Computed values

crystal, symmetry, system, method, remark, result, observed
Mg4PdPt4, I4/mmm, (110) surface, r2SCAN, -, work function 4.15 eV, -
NdMgSnSb, P4/nmm, -, r2SCAN+rVV10, 4f moments left out, net moment 0.00 μB per atom, -
BaLaY2In4, P4/mmm, (001) facet, PBE, -, surface energy 0.59 J/m², -
α-CsPbI3, -, -, r2SCAN, -, electronic permittivity by r2SCAN 5.39, -
"crystal of BP with silicon doping of 10^19.6 per cm³, thermally annealed at 700 °C following 1100 °C growth at anion share 0 under hydrogen at 10^−1 bar", -, -, "HSE (25% exact exchange, 33% in cubic BN) defect energies in mass action", -, log10 of the holes per cm³ 19.42; log10 of the solubility per cm³ 18.98; supersaturation 0.292 eV, -
MgTiW3N6, P6322, (0001) facet, RPBE, -, adsorption energy of O by RPBE -1.98 eV, -
Cu2ZrBr6, R-3, (11-26) facet, "HSE06, with the vacuum from r2SCAN+rVV10", -, ionisation energy by HSE06 6.95 eV; electron affinity by HSE06 4.40 eV, -
Cu2ZrTe3, C2/m, -, r2SCAN+rVV10, -, volume 24.8 Å³ per atom, -
ZnAl2O4 spinel, Fd-3m, -, r2SCAN, -, volume 9.4 Å³ per atom, volume = 9.44 Å³/atom (diffraction)
Li-doped ZnTe (10^16.65 cm⁻³) grown at 800 °C with an anion share of 0.2, -, -, VASP (PBEsol), -, log10 of the holes per cm³ 17.85; acceptor level 0.0447 eV; log10 of the compensating charge per cm³ 14.14; supersaturation -0.959 eV, -
Ba2SrH6, P-62m, "element: H, temperature: 600, vacancies: 2", "PET-MAD, by classical dynamics", -, "log10 of H's tracer diffusion coefficient (or its upper limit) at 600 K with 2% of its sites empty, in dynamics under a universal potential -6.14 cm²/s; log10 of H's ionic conductivity (or its upper limit) at 600 K with 2% of its sites empty, in dynamics under a universal potential -1.01 S/cm; activation energy of H's diffusion with 2% of its sites empty, in dynamics under a universal potential 0.35 eV", -
⅓ CN + ⅓ H + ⅓ NH2 on diamond (111) at −2.5% strain, -, -, our DFT code (LDA), -, grafting energy 0.533 eV per site; ionisation potential 7.60 eV; electron affinity 3.45 eV, -
SrLaAlO4, Cmcm, -, r2SCAN, -, hole self-trapping energy 0.43 eV; depth of the self-trapped hole's level 1.57 eV, -
CsLiTl2O4, R3m, -, r2SCAN, -, net moment 0.00 μB per atom, -
Fe3Si4O10Cl2, P-1, -, r2SCAN+U+rVV10, -, energy of formation -2.46 eV per atom, -
AuVS2, P-6m2, -, PBE, -, net moment 0.00 μB per atom, -
Heusler Ni2MnGe, Fm-3m, -, PBE, -, largest atomic moment 3.36 μB; magnetisation 0.94 T; size of the spin polarisation at Fermi level 23 %; lead of parallel spins over the best other order 44 meV per magnetic atom, -
HO–Si–CH2–Si–SH dimers, -, -, r2SCAN ΔSCF with a full core hole, -, Si 2p shift of the left atom 0.69 eV; Si 2p shift of the right atom 0.92 eV, -
τ-boride Ni21Sn2B6, -, -, r2SCAN, -, calculated band gap 0.00 eV, -
In2Ti4N3, P-3m1, -, r2SCAN, -, volume 13.1 Å³ per atom, -
monoclinic Li2SnO3, C2/c, -, r2SCAN, -, calculated band gap 4.11 eV, -
"phosphorus-doped CdTe containing 50 mol% ZnTe, with a dopant concentration of 10^17.3 cm⁻³, grown at 600 °C and anion share 0.1", -, -, our DFT code (r2SCAN), -, log10 of the holes per cm³ 17.24; acceptor level 0.0472 eV; supersaturation -0.813 eV, -
YPt, Cmcm, -, r2SCAN, -, density 10.65 g/cm³; energy above competing phases 10 meV/atom; cohesive energy 6.24 eV/atom; states at Fermi level 0.68 per eV per atom, -
"singly negative NV centre in zinc-blende SiC with tin on three back sites, a lattice strain of (−2, −2, −2)% and a nuclear spin bath of 3.9% ¹³C and 0.5% ²⁹Si", -, -, r2SCAN hyperfine tensors, -, nuclear memories per centre 0.508, -